DFT results

HSE06 run on Zn2CuY3 (space group P-3m1) finished: heat of formation = -0.3 eV/atom
vdW-DF-C09 run on Pd2Nb (space group Cmcm) (remark: doubtful: it includes the strain energy of another functional's geometry) finished: heat of formation = -0.4 eV/atom
optPBE-vdW run on HgPbSe (space group P3m1) (remark: doubtful: it relaxed to a cell whose proportions differ from the given one's by over 8%) finished: heat of formation = -0.3 eV/atom
PBEsol run on SnMoNb6 (space group Pm-3) finished: heat of formation = -0.1 eV/atom
HSE06 run on Al2NiPt (space group P4/mmm) (remark: doubtful: it includes the strain energy of another functional's geometry) finished: heat of formation = -0.9 eV/atom
LAK run on Zr2LiNa3Se6 (space group C2/m) (remark: doubtful: it includes the strain energy of another functional's geometry) finished: heat of formation = -1.5 eV/atom
r2SCAN run on KBaTi2O6 (space group Fm-3m) finished: heat of formation = -2.9 eV/atom
HSE06+D3(BJ) run on Nb2O5 (space group Pmmn) finished: heat of formation = -2.7 eV/atom [lab value: Nb2O5 (high-temperature form, P2/m): formation enthalpy = -454 kcal/mol (298 K)]
LDA run on Ta2N (space group P-31m) finished: heat of formation = -1.2 eV/atom [lab value: formation enthalpy = -270.7 kJ/mol (298.15 K, combustion bomb calorimetry)]
PBEsol run on HfGeO4 (space group I4_1/amd) finished: heat of formation = -2.6 eV/atom
r2SCAN run on Rh4NiAu (space group P4/mmm) finished: heat of formation = 0.1 eV/atom
r2SCAN run on ScRbSe2 (space group P-3m1) finished: heat of formation = -1.8 eV/atom
r2SCAN+rVV10 run on FeLa2KO6 (space group R-3) finished: heat of formation = -2.6 eV/atom
optB88-vdW run on KTlSe2 (space group I4/mcm) finished: heat of formation = -0.7 eV/atom
PBEsol run on ZrSiC2 (space group P6_3mc) finished: heat of formation = 0.0 eV/atom
PET-OMAD-S (machine-learned potential) run on ordered In0.8Al0.2P (space group R3m) finished: heat of formation = -0.3 eV/atom
OFR2 run on SnHf2 (space group I4/mcm) finished: heat of formation = -0.3 eV/atom
MS-PBEl run on Ba2N2Te (space group C2/m) finished: heat of formation = -1.0 eV/atom
LDA run on Al6ZrY2 (space group P6/mmm) (remark: doubtful: it includes the strain energy of another functional's geometry) finished: heat of formation = -0.5 eV/atom
r2SCAN run on CdHg3ZnSe5 (space group R3m) finished: heat of formation = -0.5 eV/atom
PBEsol run on SnSrCs2Te4 (space group I-42m) finished: heat of formation = -0.9 eV/atom
SevenNet-0 (machine-learned potential) run on VMo2S5Se (space group P3m1) (remark: doubtful: it includes the strain energy of another functional's geometry) finished: heat of formation = -0.8 eV/atom
rMS-RPBEl run on CrCaO4 (space group I4_1/amd) finished: heat of formation = -2.2 eV/atom [lab value: formation enthalpy = -1379 kJ/mol, or -2.382 eV/atom (tetragonal)]
HSE06 run on InIr2Ti (space group P4/mmm) (remark: doubtful: it includes the strain energy of another functional's geometry) finished: heat of formation = -0.6 eV/atom